vdW-DF3-opt2 predicts that PdAg in Fd-3m has a volume of 15.9 Å³/atom.
PBEsol gives orthorhombic Mo$_{4}$CoPt$_{2}$Ni in Amm2, orthorhombic a volume of 13.9 Å³/atom.
PBEsol gives Au2SnBi in P3m1 a volume of 23.9 Å³/atom.
PBEsol gives monoclinic Al$_{3}$BNAs$_{3}$ in Cm, monoclinic a volume of 17.2 Å³/atom.
PBEsol predicts that trigonal In$_{3}$AsSb$_{2}$ in P$\bar{3}$m1, trigonal (uniaxial strain ∥ [0001]: +0.8%) has a volume of 25.9 Å³/atom.
LDA predicts that cubic Cs$_{2}$SiF$_{6}$ (cesium hexafluorosilicate) in Fm$\bar{3}$m, cubic has a volume of 17.5 Å³/atom. Measurements on it find a volume of 19.52 Å³/atom (diffraction).
r2SCAN gives orthorhombic Sc$_{2}$CoNiZn$_{2}$ in Pmma, orthorhombic a volume of 14.8 Å³/atom.
PBEsol gives orthorhombic CoPtNi$_{3}$Al$_{3}$ in Amm2, orthorhombic (+0.5% (010) biaxial strain) a volume of 12.0 Å³/atom.